First-principles data

crystal; symmetry; case; method; remark; result; experimental value
HfZrPt2Pd4; P4/mmm; -0.8% biaxial strain in the (110) plane; r2SCAN; -; mean atomic volume 15.8 Å3/atom; -
Cd4SSe2Te; P-4m2; -; Stillinger-Weber (force field); -; lowest zone-centre optic mode frequency (negative when imaginary) 61.85 cm⁻¹; -
B20 MnSi; P213; at 15 GPa; v2-sregTM; -; "density of states N(E) averaged over approximately E_F ± 0.2 eV 0.500 states/eV per atom; degree of spin polarisation around E_F -56.44 %; largest single-site spin moment (m_max) 1.026 μ_B"; MnSi (cubic B20, P213) at ambient pressure: ordered moment 0.4 μB (for Mn, 0 K)
K2Cd; P6/mmm; -; PBEsol; -; incompressibility 8 GPa; -
Ga5NP2As2; R3m; -; PET-OMAD-S (machine-learned potential); -; lowest zone-centre optic mode frequency (negative when imaginary) 43.75 cm⁻¹; -
Tl₃WO₃F₃; R3; at a pressure of 8 GPa; BLYP; -; theoretical energy gap 2.83 eV; -
CsMnBiCl₆; P312; -; TASK; doubtful; average electron effective mass 2.30 mₑ; -
ZrMo₅; Cmmm; -; r2SCAN; -; Debye temperature from elastic wave velocities 422.1 K; -
Zn₃Al₂S₅Se; R3; +1% (0001) biaxial strain; AM05; -; theoretical energy gap 2.33 eV; -
Lu₃Zn₄Si₂; P6̄2m; -; HSE06; -; lowest zone-centre optic mode frequency (negative when imaginary) 91.87 cm⁻¹; -
LN-type zinc tin trioxide; -; +3.6% strain along [11̄00], no Poisson relaxation; PBEsol; -; average electron effective mass 0.17 mₑ; -
Ba₂SH₂; I4/mmm; -; LAK; -; median ħω of optical transitions 6.565 eV; -
SiS2; Pa-3; -; PBEsol+D3(BJ); doubtful: it includes the strain energy of another functional's geometry; energy relative to the C2/m phase 188.2 meV/atom; -
C₇H₆FN₃O₄S₂; P1; -; r²SCAN+D3(BJ)-ATM; doubtful; average electron effective mass 5.68 mₑ; -
Ti₃MnPd₄; P4/mmm; -0.8% (001) biaxial strain; r²SCAN+rVV10; -; density of states N(E) averaged over approximately E_F ± 0.2 eV 0.543 states/eV per atom; -
Ba₃Au₂Hg₂Sb₄; P3̄m1; -; PBEsol; -; theoretical energy gap 0.00 eV; -
Cu₂SnS₂Te; Imm2; -; PBEsol; -; E_f -0.26 eV/atom; -
C₁₂H₁₂S₄; P2₁/c; at a pressure of 2 GPa; r²SCAN+D3(BJ); doubtful; average electron effective mass 8.33 mₑ; -
Pb₇S₃SeTe₃; R3m; -1.5% (101̄0) biaxial strain; PBEsol; -; mean atomic volume 28.6 Å3/atom; -
ordered Mg₀.₅Zn₀.₅Se₀.₂₅Te₀.₇₅; P4̄m2; -; AK13; -; average electron effective mass 0.32 mₑ; -
manganese silicon nitride; P6₃/mmc; -; HSE06; not the ground state; E_f -0.03 eV/atom; -
Sr₃FeNb₂O₉; P3̄m1; -; PET-OMat-S (machine-learned potential); -; "VRH shear modulus G 70.10 GPa; modulus of elasticity (Hill average) 162.1 GPa; single-crystal elastic constant C11 176.4 GPa; single-crystal elastic constant C12 33.84 GPa; single-crystal elastic constant C13 27.55 GPa; single-crystal elastic constant C33 175.8 GPa"; -
SnHgS2; P-3m1; -; PET-OMat-S (machine-learned potential); doubtful: it relaxed to a cell whose proportions differ from the given one's by over 8%; lowest zone-centre optic mode frequency (negative when imaginary) 10.39 cm⁻¹; -
ordered In₀.₅Ga₀.₅P₀.₂₅As₀.₇₅; Cc; P1 chemical order, 58% hetero-pairs; HSE03; doubtful: it includes the strain energy of another functional's geometry; configurational energy (Cmm2 ordering taken as zero) 5.595 meV/atom; -
ordered ZrS₀.₅Se₁.₂₅Te₀.₂₅; P3m1; -1.5% (0001) biaxial strain; LDA+SOC; -; density of states N(E) averaged over approximately E_F ± 0.4 eV 0.215 states/eV per atom; -
SrCd2Cl6; C2/m; -; PBEsol; doubtful; hole eff. mass (directional harmonic avg.) 2.197 mₑ; -
B2 MnPd; Pm3̄m; -1.2% (001) biaxial strain; r2SCAN; not the ground state; mean atomic volume 15.2 Å3/atom; unstrained MnPd (Pm-3m): volume 15.63 Å³/atom (diffraction)
Ag2NiGeSe4; I-4; no spin; BLYP; doubtful: it includes the strain energy of another functional's geometry; energy with respect to the ferromagnetically initialized state 16.52 meV per Ni atom; -
ordered HfGe₀.₅Si₀.₅O₄; P4̄m2; +0.5% (001) biaxial strain; PBEsol; without LO-TO splitting; maximum zone-center phonon frequency (no LO-TO splitting) 832 cm⁻¹; -
ZrTiNi2Si2; R3m; -; PBEsol; -; mean atomic volume 15.0 Å3/atom; -
Ag₂CdSiSe₃Te; Cm; at a pressure of 1.5 GPa; r2SCAN; -; average electron effective mass 0.12 mₑ; -
SrMnZnP; P4/nmm; -; PBEsol; -; "density of states N(E) averaged over approximately E_F ± 0.2 eV 0.547 states/eV per atom; degree of spin polarisation around E_F -11.90 %; VRH shear modulus G 21.13 GPa; modulus of elasticity (Hill average) 57.00 GPa; single-crystal elastic constant C11 105.1 GPa; single-crystal elastic constant C12 63.46 GPa"; -